[PBE] Pt2Al3 (space group P-3m1), substitutional Ga impurity at the Al site (6-fold site), 1 in 18: lattice constant a = 4.238 Å, cell parameter along the c axis = 5.248 Å, average distance from the dopant site to its 6 nearest neighbors = 2.613 Å, volume change per atom = 0.231 %
[r2SCAN] Ta6NbC7 (space group Immm), Hf substituting for Ta (site 3 of 3), 16.7% Hf: lattice constant a = 3.172 Å, unit-cell parameter b = 4.491 Å, cell parameter along the c axis = 22.20 Å, average distance from the dopant site to its 6 nearest neighbors = 2.268 Å, volume change per atom = 1.535 %
[r2SCAN] WVO4 (space group P2_1): lattice constant a = 5.479 Å, unit-cell parameter b = 4.746 Å, cell parameter along the c axis = 5.510 Å, D_calc = 7.919 g/cm3, mean nearest-neighbor separation = 1.926 Å, conventional unit cell angle β = 119.0 °
[PBE] Nb3VC2 (space group P3m1): lattice constant a = 3.092 Å, cell parameter along the c axis = 9.717 Å
[PBEsol] NbMoSe4, sheet: lattice constant a = 3.351 Å, unit-cell parameter b = 5.800 Å, thickness t measured between outermost atomic centres = 3.371 Å
[PBE+D3(BJ)] MgSn2O3 (space group C2/m): lattice constant a = 16.32 Å, unit-cell parameter b = 5.441 Å, cell parameter along the c axis = 4.666 Å, D_calc = 4.968 g/cm3, mean nearest-neighbor separation = 2.063 Å, conventional unit cell angle β = 91.77 °
[PBEsol] dolomite-type BaB2TiO6, substitutional vanadium impurity at the Ti site, 1 in 4: lattice constant a = 5.038 Å, cell parameter along the c axis = 16.26 Å, average distance from the dopant site to its 6 nearest neighbors = 1.919 Å, volume change per atom = -0.568 %
[PBEsol] K8Ta4Sb4O23N (space group P4mm): lattice constant a = 7.965 Å, cell parameter along the c axis = 7.972 Å
[PBE] Ge2SiN4 (space group Pm): lattice constant a = 7.965 Å, unit-cell parameter b = 3.049 Å, cell parameter along the c axis = 7.974 Å
[PBEsol] rock-salt TiC (space group Fm-3m), Bi substituting for Ti, 1 in 16: lattice constant a = 4.346 Å, average distance from the dopant site to its 6 nearest neighbors = 2.286 Å, volume change per atom = 3.675 %
[PBEsol] ordered Sn0.25Si0.25Ge0.5 (space group P3m1): lattice constant a = 4.126 Å, cell parameter along the c axis = 20.23 Å
[PBEsol] ordered Ta0.5Nb0.5N (space group P-6m2): lattice constant a = 2.931 Å, cell parameter along the c axis = 17.18 Å
[PBEsol] Ti4AlSi3 (space group I4/mmm), substitutional Ga impurity at the Si site (next to 2 Al, 2 Si and 8 Ti), 1 in 12: lattice constant a = 5.455 Å, cell parameter along the c axis = 7.743 Å, average distance from the dopant site to its 12 nearest neighbors = 2.752 Å, volume change per atom = 0.473 %
[r2SCAN] half-Heusler ScAuSn: lattice constant a = 6.464 Å, D_calc = 8.868 g/cm3, mean nearest-neighbor separation = 2.799 Å, shortest interatomic distance d_min = 2.799 Å; vs measured: a = 6.419 Å (diffraction)
[PBEsol] SnSi4C5 (space group P3m1): lattice constant a = 3.178 Å, cell parameter along the c axis = 13.08 Å
[PBEsol] K2As2SnS6 (space group P-3), substitutional Cl impurity at the S site, 5.56% Cl: lattice constant a = 6.733 Å, cell parameter along the c axis = 7.246 Å, average distance from the dopant site to its 2 nearest neighbors = 2.803 Å, volume change per atom = 2.354 %